Computed values

HSE06 hybrid DFT run on Ti2Pt2NiCuAl2 [P-4m2, tetragonal], Ga dopant on a Ni site, 1 in 4 finished: substitution energy E_sub = 0.55 eV
r2SCAN meta-GGA run on Rb2TeAt6 [I4/m], (101) surface, 13.5 Å film finished: electron affinity (EA) = 4.33 eV
mBEEF run on TaIr intermetallic [I41/amd, tetragonal], Nb dopant on a Ta site, 1 in 18 finished: density of states within about 0.4 eV of the Fermi energy = 0.559 states/eV per atom
MACE-MPA-0 (machine-learned potential) run on tungsten titanium silicide WTiSi2 [Pmn21, orthorhombic] (remark: doubtful: it relaxed to a cell whose proportions differ from the given one's by over 8%) finished: B_0 = 173 GPa
DFT-LDA run on Zr6FeSi2 [P31m], neutral Zr vacancy (14-fold site), 27-atom cell, from the pure elements (remark: doubtful: it includes the strain energy of another functional's geometry) finished: energy of formation = 3.45 eV
r2SCAN meta-GGA run on MgSc4Ir2Cu intermetallic [R-3m, rhombohedral], neutral Ir on the Sc site (next to 1 Cu, 4 Ir, 3 Mg and 6 Sc), 32-atom cell, from the pure elements finished: energy of formation = 0.53 eV
v2-sregTM run on Ba2Pd3AgIn4 intermetallic [C222, orthorhombic] finished: density of states within about 0.4 eV of the Fermi energy = 0.598 states/eV per atom
r²SCAN+D3(BJ) run on magnesium bismuth telluride MgBi2Te4 [R-3m, rhombohedral], 2D form, 2 layers finished: valence band maximum below the vacuum level = 5.11 eV
HSE06 hybrid DFT run on Hf4MnRh3 intermetallic [P4/mmm, tetragonal] finished: calculated VBM–CBM gap = 0.00 eV
SCAN+rVV10 run on RhCoNiAl3 intermetallic [P4mm, tetragonal], Pt dopant on a Rh site, 1 in 4 finished: density of states within about 0.4 eV of the Fermi energy = 0.314 states/eV per atom, degree of spin polarisation around E_F = 10.43 %, largest atomic spin magnetic moment = 0.938 μ_B
r2SCAN meta-GGA run on PdNi2S4 [I41/amd], neutral Ni-on-Pd antisite, 28-atom cell finished: density of states within about 0.4 eV of the Fermi energy = 0.555 states/eV per atom
r²SCAN+SOC run on magnesium lead tin sulfide MgPb2Sn2S5 [R3m, rhombohedral], (11-20)-oriented surface, 4.0 Å film finished: calculated direct band gap = 1.919 eV
HSE06 hybrid DFT run on Ti6Sn2O [P-3m1], (0001) surface, 18.9 Å film finished: calculated VBM–CBM gap = 0.00 eV
SOGGA run on zirconium gallium oxide Zr5Ga3O [P63/mcm, hexagonal], Pb dopant on a Zr site (17-fold site), 1 in 20 finished: density of states within about 0.4 eV of the Fermi energy = 0.623 states/eV per atom
HSE06 hybrid DFT run on AuGaS2 [R-3m], (11-20) surface, 5.4 Å film (remark: doubtful: the cell's symmetry or starting geometry may have kept it from a lower structure) finished: surface energy γ = 0.37 J m⁻²
SevenNet-l3i5 (machine-learned potential) run on molybdenum gallium selenide Mo4GaSe8 [I-4m2, tetragonal], Te dopant on a Se site (3-fold site), 1 in 16 finished: substitution energy E_sub = 0.76 eV
r2SCAN meta-GGA run on scandium arsenide Sc3As2 [Pnma, orthorhombic], neutral Sc vacancy (site 1 of 3), 40-atom cell, As-rich finished: energy of formation = 0.40 eV
HISS+SOC run on LiNbO2 [R3m], (11-20) surface, 7.2 Å film finished: valence band maximum below the vacuum level = 3.57 eV
HSE06 hybrid DFT run on Zn8S5SeTe2 [P3m1, trigonal], neutral Zn vacancy (site 3 of 8), 48-atom cell, from the pure elements (remark: doubtful: it includes the strain energy of another functional's geometry) finished: energy of formation = 3.66 eV
DFT (PBEsol) run on iron(II) selenate [Pmn21, orthorhombic] (remark: not the ground state) finished: largest atomic spin magnetic moment = 3.469 μ_B
DFT (PBEsol) run on KAu2PSe4 [I222, orthorhombic], Ge dopant on a P site, 1 in 4 finished: substitution energy E_sub = -0.38 eV
DFT-LDA run on M-YTaO4 [C2/c], K substituting for Y, 1 in 8 finished: calculated largest eigenvalue gap in the neighborhood of the Fermi level = 3.300 eV, calculated electronic gap between occupied and empty levels = 0.320 eV [expt.: undoped YTaO4 (C2/c): band gap 5.0 eV (transmittance)]
HSE06 hybrid DFT run on potassium sodium thallium iodide K2NaTlI4 [P2/m, monoclinic], Se dopant on an I site (next to 3 K, 2 Na and 1 Tl), 1 in 16 finished: calculated largest eigenvalue gap in the neighborhood of the Fermi level = 2.694 eV, calculated electronic gap between occupied and empty levels = 1.138 eV, net spin magnetic moment per cell = 1 μ_B, largest atomic spin magnetic moment = 0.404 μ_B
r²SCAN+rVV10 run on MnPd4Pt intermetallic [C2/m, monoclinic] (remark: not the ground state) finished: net magnetization = 0.92 μB/atom
r2SCAN meta-GGA run on rock-salt InAs [Fm-3m] finished: enthalpy of formation = -0.16 eV atom⁻¹ [expt.: InAs (F-43m): formation enthalpy -58.6 kJ/mol (298 K)]
r2SCAN meta-GGA run on ScTe [P4/nmm], (110) surface, 8.4 Å film finished: density of states within about 0.2 eV of the Fermi energy = 0.491 states/eV per atom
HSE06 hybrid DFT run on Ta4AuC2As [P-6m2], (11-20) surface, 6.5 Å film finished: calculated VBM–CBM gap = 0.00 eV
HSE06 hybrid DFT run on Y5Si3 [P63/mcm], Ni substituting for Si, 1 in 12 finished: density of states within about 0.4 eV of the Fermi energy = 0.500 states/eV per atom
PET-OMat-S (machine-learned potential) run on calcium nickel arsenide CaNi6As4 [P-6m2, hexagonal], Cu dopant on a Ni site (11-fold site), 1 in 18 finished: substitution energy E_sub = 0.55 eV
HSE06 hybrid DFT run on cesium rubidium scandium fluoride Cs2RbScF6 [Fm-3m, cubic] (remark: doubtful: the cell and its end members may not have kept one structure) finished: mixing energy relative to Cs3ScF6 and Rb3ScF6 in the Fm-3m structure = -32.54 meV per atom
TASK run on BeCd4Te5 [I-4] finished: calculated largest eigenvalue gap in the neighborhood of the Fermi level = 2.322 eV, calculated electronic gap between occupied and empty levels = 2.322 eV
r2SCAN meta-GGA run on VAgGa intermetallic [P4/nmm, tetragonal], Ti dopant on a vanadium site, 1 in 8 finished: density of states within about 0.4 eV of the Fermi energy = 0.474 states/eV per atom